Computed values

At the PBE0 level, ScAgSSe (Cm) (-3% biaxial strain in the (010) plane, other dimensions held) shows a computed smallest direct gap of 2.874 eV.
At the r2SCAN level, As2PdTi6 (P-62m, #189) shows a volume of 16 Å³/atom.
At the r2SCAN level, ordered Ga0.5Al0.5BN2 (R3m, #160) shows a volume of 8 Å³/atom.
According to r2SCAN, Cu3SbTeS3 (R3m) has a formation energy of -0.2 eV/atom.
According to HSE06, InLa3O (P4/mmm, #123) has a lowest optical phonon at the zone centre (negative if imaginary) of 65.04 cm⁻¹.
According to r2SCAN, ordered Mg0.5Hg0.5O (R-3m, #166) has a hole mass (harmonic mean over directions) of 1.337 m_e.
According to r2SCAN, hexagonal close-packed nickel (under +4.5% shear between [1-100] and [11-20]) has a net magnetic moment of 0.7 μB/atom. In the lab, unstrained Ni (fcc, Fm-3m) shows a saturation moment per atom of 0.61 μB (298 K).
According to r2SCAN, BIn3N5Sc (R3m, #160) has a computed band gap of 0.6 eV.
At the PBEsol level, BeMg2Se3 (Cc, #9) shows a volume of 23 Å³/atom.
At the PBEsol+U level, HfZrCo2As2 (P-4m2) shows a lowest optical phonon at the zone centre (negative if imaginary) of 120.0 cm⁻¹.
At the PBEsol+SOC level, Heusler Co2MnSi (+1% (001) biaxial strain) shows a net magnetic moment of 1.2 μB/atom. Experiment gives unstrained Co2MnSi (Heusler L2_1, Fm-3m) a saturation moment per atom of 1.25 μB (low temperature magnetometry).
According to LDA, PdF4 (Fdd2) has a volume of 11 Å³/atom. In the lab, it shows a volume of 12.57 Å³/atom (diffraction).
According to PET-OMAD-S+D3(BJ) (machine-learned potential), Li3VTe4 (P-43m) has an elastic constant C11 of 24.19 GPa, an elastic constant C12 of 0.34 GPa and an elastic constant C44 of 0.06 GPa.
According to r²SCAN+D3(BJ), Ba3GeS5 (P-43m, #215) has a mean electronic relative permittivity of 4.364, a long-wavelength refractive index (mean over directions) of 2.089 and a birefringence (extraordinary less ordinary index) of 0.000.
According to HSE06, In2Ni (Fm-3m, #225) (+1% (001) biaxial strain) has a computed band gap of 0.0 eV.
According to PBEsol, As4SnTl2Zn (I-42m, #121) (lattice fixed to that of ZnIn2SnAs4) has a lowest optical phonon at the zone centre (negative if imaginary) of 33.71 cm⁻¹.
At the BLYP+U level, NaGdSe2 (R-3m) (-0.8% biaxial strain in the (0001) plane) shows a computed band gap of 1.6 eV.
At the r²SCAN+D4 level, K4H2ClBr (P2/m) (+3% biaxial strain in the (001) plane) shows a computed band gap of 4.1 eV.
According to MACE-MPA-0 (machine-learned potential), L21 AlCo2Ti has a lowest optical phonon at the zone centre (negative if imaginary) of 224.9 cm⁻¹.
According to r2SCAN, SrCaSn2Te3S (Pm) has a formation energy of -1.1 eV/atom.
According to PBEsol, GaMg4Pt2Si (P-6m2, #187) has a volume of 17 Å³/atom.
According to SOGGA, AsCs2F6Rb (Fm-3m, #225) has a computed smallest direct gap of 4.452 eV.
At the r2SCAN level, ordered Mo1.5W0.5N (Pmm2, #25) shows a density of states within about 0.2 eV of the Fermi level of 0.353 states/eV per atom.
At the r2SCAN level, ordered Mg0.25Zn0.75Te (R3m, #160) (remark: without LO-TO splitting) shows a highest zone-center phonon frequency of 283 cm-1.
At the PET-OMat-S (machine-learned potential) level, Ti3MoSi2 (P-3m1) shows a lowest optical phonon at the zone centre (negative if imaginary) of 151.2 cm⁻¹.
According to r2SCAN, BeS2Se2Zn3 (R3m, #160) has a lattice constant a of 3.821 Å, a lattice constant c of 37.49 Å, a density of 4.489 g/cm³ and a mean distance to the nearest neighbour of 2.286 Å.
At the TASK level, Ba2AlNbO6 (Fm-3m) shows a computed band gap of 4.0 eV.
According to PBEsol, ordered KNa0.5Li0.5S0.5Se0.5 (Pmm2, #25) has a volume of 25 Å³/atom.
At the AM05 level, Ba2AuAl7 (P-4m2) shows a density of states within about 0.2 eV of the Fermi level of 0.360 states/eV per atom.
At the HSE06+D3 level, AsCa2PS6 (R3, #146) (+1% equibiaxial strain in (0001), other strain components zero) shows a computed band gap of 3.4 eV.
According to MS0, GeYZr (P4/nmm, #129) has a volume of 23 Å³/atom.
According to r²SCAN+D3(BJ), ZnCdAl2Cl8 (P1) (remark: doubtful) has a hole mass (harmonic mean over directions) of 3.085 m_e.